{"compound": "Ga2CO", "space_group": "R3m", "method": "SevenNet-l3i5 (machine-learned potential)", "volume [Å³/atom]": 12.8}
{"compound": "WCrO6", "space_group": "P4/mmm", "method": "revPBE", "lowest optical phonon at the zone centre (negative if imaginary) [cm⁻¹]": -567.2}
{"compound": "ordered Hf0.5Zr0.5Se2", "space_group": "P21/m", "method": "HSE06@PBE", "computed smallest direct gap [eV]": 1.636}
{"compound": "omega-phase Nb", "method": "r2SCAN", "volume [Å³/atom]": 18.4, "experiment": "Nb (Im-3m): volume = 18.56 Å³/atom (diffraction)"}
{"compound": "cubic SeZn", "system": "ε_biax = +3% in the (111) plane", "method": "PW91", "computed band gap [eV]": 0.81, "experiment": "unstrained SeZn (F-43m): band gap = 2.8 eV (bulk)"}
{"compound": "O10Ta3V", "space_group": "Pm", "system": "at 3 GPa", "method": "PET-OMAD-S (machine-learned potential)", "volume [Å³/atom]": 12.9}
{"compound": "MoO6Te", "system": "2D form", "method": "r²SCAN+SOC", "remark": "doubtful", "electron affinity [eV]": 7.67}
{"compound": "PrPd2Sb2", "space_group": "I4/mmm", "method": "PBE", "spin polarisation near the Fermi level [%]": 80.32, "largest spin moment on one atom [μB]": 2.300}